monoclinic K3RbGe2As4 (Cm) by r2SCAN meta-GGA → cell volume per atom 32 A^3/atom
monoclinic PbTiO3 (P21/m), -3% biaxial strain in the (100) plane by PET-OMAD-S (machine-learned potential) → cell volume per atom 15 A^3/atom; vs experiment: unstrained PbTiO3 (P4mm): volume 12.68 Å³/atom (298 K, diffraction)
CsCl-type TiRu by OFR2 → cell volume per atom 14 A^3/atom; vs experiment: volume 14.47 Å³/atom (diffraction)
triclinic RbAsCl3F (P1) by r2SCAN meta-GGA → cell volume per atom 30 A^3/atom
triclinic NaInP2Se3S3 (P1) by rVV10 → cell volume per atom 25 A^3/atom
tetragonal In4GaAl3As8 (I-4m2) by PET-MAD-S 1.6+D3(BJ) (machine-learned potential) → cell volume per atom 25 A^3/atom
Y2CrN (C2/m) by HSEsol → cell volume per atom 20 A^3/atom
monoclinic B3PAsSb (Cm) by DFT (PBEsol) → cell volume per atom 14 A^3/atom
monoclinic Ba2Ag5BiSe6 (C2/m) by PET-MAD-S 1.6+D3(BJ) (machine-learned potential) → cell volume per atom 26 A^3/atom
orthorhombic HfZrSi (Ima2) by PET-MAD-S 1.6 (machine-learned potential) → cell volume per atom 19 A^3/atom
cubic Ba2TiMnO6 (Fm-3m) by r2SCAN+rVV10 (remark: not the ground state) → cell volume per atom 12 A^3/atom
orthorhombic MgGeZn2SO3 (Pmm2) by DFT-LDA → cell volume per atom 16 A^3/atom
orthorhombic W2InGaO8 (Imm2), at 4.5 GPa by DFT (PBEsol) → cell volume per atom 11 A^3/atom
rhombohedral Hg2SeTe (R3m) by PET-MAD-S 1.6 (machine-learned potential) → cell volume per atom 33 A^3/atom
tetragonal Ga4AlN5 (I-4m2) by r2SCAN meta-GGA → cell volume per atom 11 A^3/atom
Li2YLuS4 (I-4m2) by PET-MAD-S 1.6+D3(BJ) (machine-learned potential) → cell volume per atom 20 A^3/atom